First-principles data

Ge3TiO8 [Pmmm] by PET-OMAD-S (machine-learned potential) → bulk modulus B_0 222 GPa
BaSrCa2Sb2O [I4mm], -1.2% biaxial strain in the (001) plane by SevenNet-0 (machine-learned potential) → strain-induced change in total energy 1.719 meV per atom, avg. in-plane stress (+ = tension) -0.772 GPa
GaAl2B2Sb5 [R3m] by r²SCAN (remark: without LO-TO splitting) → highest Γ-point phonon frequency 570 cm-1
WHfMo2S8 [P-6m2] by r²SCAN (remark: doubtful: it includes the strain energy of another functional's geometry) → formation enthalpy -1.06 eV/atom
Hf2ZnGa [Amm2] by DFT-LDA → electronic DOS in a window of about ±0.2 eV centered on the Fermi energy 0.796 states/eV per atom, Fermi velocity averaged over the Fermi surface 3.832 10⁵ m/s
Ni2In [Fd-3m], lattice parameters set to Cu2In values by HISS → calculated energy band gap 0.00 eV
LaAgMgIn4 [P4/mmm] by PET-OMAD-S (machine-learned potential) → average volume per atom 24.6 Å³/atom
FrK3Br4 [Cmmm], lattice parameters set to FrRb3Br4 values by PBEsol+D4+SOC → lowest optical-branch frequency at the BZ center (negative for an imaginary mode) 32.12 cm-1
BaPt2Zn2 [I4/mmm], under 2 GPa pressure by GGA-PBEsol → average volume per atom 19.9 Å³/atom
Zn3Al [Pm-3m] by HSEsol+SOC → calculated energy band gap 0.00 eV
Hg4ZnSe2Te3 [R3m], -3% biaxial strain in the (11-20) plane, other dimensions held by GGA-PBEsol (remark: without LO-TO splitting) → highest Γ-point phonon frequency 189 cm-1
Li3H3I2ClBr3 [Cm], +0.5% biaxial strain in the (001) plane by DD-r2SCANH+SOC → calculated energy band gap 6.61 eV
Ta2WZrC4 [Cmmm] by GGA-PBEsol (remark: without LO-TO splitting) → highest Γ-point phonon frequency 686 cm-1
Nb3IrPt2 [P4/mmm] by SCAN → electronic DOS in a window of about ±0.2 eV centered on the Fermi energy 0.606 states/eV per atom
CuAl2-type Ta2Ni [I4/mcm], +3% biaxial strain in the (001) plane by BEEF-vdW → average volume per atom 16.4 Å³/atom; vs expt.: unstrained Ta2Ni (I4/mcm): volume = 15.55 Å³/atom (diffraction)
MgCdZn2Se3S [Cm] by r2SCAN+D3(BJ)-ATM → average electron effective mass 0.16 m_e
Na5F4Br [I4/m] by GGA-PBEsol → formation enthalpy -2.39 eV/atom
MgAg2SiSe2S2 [Pc] by PET-OMAD-S (machine-learned potential) → bulk modulus B_0 53 GPa
Ni2Ge [P63/mmc] by DFT-LDA → lowest optical-branch frequency at the BZ center (negative for an imaginary mode) 99.91 cm-1
V2Sn [I4/mmm] by PET-MAD-S 1.6 (machine-learned potential) → formation enthalpy -0.07 eV/atom
Mg3Zn2HgS6 [P3m1] by GGA-PBEsol (remark: without LO-TO splitting) → highest Γ-point phonon frequency 404 cm-1
TaTiB4 [P6/mmm] by r²SCAN → c-axis resistivity–mean free path product 8.389 10⁻¹⁶ Ω m²
MgTiAuLi [F-43m] by PET-MAD-S 1.6 (machine-learned potential) → average volume per atom 16.5 Å³/atom
delafossite silver indium oxide [R-3m] by r²SCAN → G_H 31.60 GPa, modulus of elasticity (Hill average) 87.51 GPa, elastic stiffness constant C11 180.7 GPa, elastic stiffness constant C12 75.24 GPa, elastic stiffness constant C13 86.95 GPa, elastic stiffness constant C33 322.8 GPa
TaNbWCu [P4mm] by r²SCAN → ρ 13.57 g/cm3, mean NN distance 2.742 Å, unit cell dimension a 3.255 Å, unit-cell parameter c 6.020 Å, mean bond length between the Cu site and its 8 nearest neighbours 2.740 Å
CaSn5Te6 [C2/m] by HSE → calculated minimum direct energy gap 0.619 eV, harmonic mean of the directional hole effective masses 0.095 m_e
HfIrPtNi [Pmmm] by r2SCAN+rVV10 → net magnetization 0.16 Bohr magnetons per atom
Ta2ZrC2Si [I4mm] by r²SCAN → electronic DOS in a window of about ±0.2 eV centered on the Fermi energy 0.304 states/eV per atom
Mg3ZnO4 [P4/nmm], -0.75% biaxial strain in the (001) plane by rigid-ion Morse (force field) → strain-induced change in total energy 1.124 meV per atom, avg. in-plane stress (+ = tension) -2.605 GPa
HfAu4Zn3 [P4/mmm] by PET-OMAD-S (machine-learned potential) → G_H 23.44 GPa, modulus of elasticity (Hill average) 66.41 GPa, elastic stiffness constant C11 181.2 GPa, elastic stiffness constant C12 83.18 GPa, elastic stiffness constant C13 130.0 GPa, elastic stiffness constant C33 145.5 GPa
CaMgGe [P4/nmm] by r2SCAN-L → formation enthalpy -0.61 eV/atom
ScZrRuFe [F-43m], -0.75% biaxial strain parallel to (001) by r²SCAN (remark: without LO-TO splitting) → highest Γ-point phonon frequency 271 cm-1